Computed values

We ran DFT-LDA on CaHfF6 (Fm-3m) and found that its V/N is 18.3 Å^3/atom.

When Pt2Al3 (No. 164) is calculated with optB88-vdW (remark: without LO-TO splitting), the highest Γ-point phonon frequency is 339 cm⁻¹.

We ran PET-OMat-S (machine-learned potential) on Mg5S4Se (C2/m) and found that its bulk modulus B is 71 GPa.

We ran r²SCAN+D3(BJ) on In2Te5 (No. 12) (+0.75% axial strain in the [010] direction) and found that its calculated energy gap is 0.85 eV.

We ran PET-OMAD-S (machine-learned potential) on chalcopyrite ZnGeSb2 (I-42d) (+1.5% biaxial strain in the (001) plane) (remark: without LO-TO splitting) and found that its highest Γ-point phonon frequency is 218 cm⁻¹.

We ran r2SCAN meta-GGA on MgCo2P2 (I4/mmm) and found that its V/N is 12.5 Å^3/atom.

When Si3Ge2Sn (Imm2) is calculated with PET-OMat-S (machine-learned potential), the Voigt–Reuss–Hill shear modulus is 42.66 GPa, the Young's modulus (Voigt–Reuss–Hill average) is 104.7 GPa, the VRH Poisson's ratio is 0.227, the theoretical Vickers hardness (Hv, empirical model) is 6.441 GPa, the aggregate compressional wave velocity VP is 5.464 km s⁻¹ and the polycrystalline transverse sound velocity is 3.248 km s⁻¹.

When L11 PtAg (No. 166) is calculated with MACE-MPA-0 (machine-learned potential), the wavenumber of the lowest-lying optical phonon at the Brillouin zone centre (negative if imaginary) is 66.88 cm⁻¹.

When Ag4Al (No. 71) is calculated with SevenNet-l3i5 (machine-learned potential) (remark: without LO-TO splitting), the highest Γ-point phonon frequency is 201 cm⁻¹.

We ran MACE-MPA-0 (machine-learned potential) on MgAuO2 (No. 12) (remark: without LO-TO splitting) and found that its highest Γ-point phonon frequency is 576 cm⁻¹.

We ran r2SCAN meta-GGA on Ga2Al4P3Sb3 (No. 156) and found that its formation energy from the elements is -0.34 eV atom⁻¹.

We ran evGW0@r²SCAN on SbF3 (Ama2) (at 1.5 GPa) (remark: doubtful: the step to a band edge, which was taken from another method's bands, may not hold here) and found that its calculated energy gap is 7.26 eV. In the lab, SbF3 (Ama2) at ambient pressure shows an optical gap of 4.3 eV (UV-vis-NIR absorption edge).

When Nb2VAu (No. 40) (in the unit cell of Nb2VRh) is calculated with DFT (PBEsol), the calculated energy gap is 0.00 eV.

When Ru7Pd (No. 229) is calculated with HSE06 hybrid DFT (remark: without LO-TO splitting), the highest Γ-point phonon frequency is 246 cm⁻¹.

We ran MACE-MPA-0 (machine-learned potential) on Fe2Co3Ge (No. 164) (-3% axial strain in the [0001] direction) and found that its V/N is 11.5 Å^3/atom.

When Mg2CdSc6Hg3 (No. 65) is calculated with r2SCAN meta-GGA, the crystallographic density Dx is 6.533 g cm⁻³, the mean nearest-neighbour distance is 3.028 Å, the a-axis length is 5.039 Å, the b lattice parameter is 15.14 Å, the unit-cell parameter c is 6.880 Å and the mean Hg-site bond distance (CN = 8) is 3.031 Å.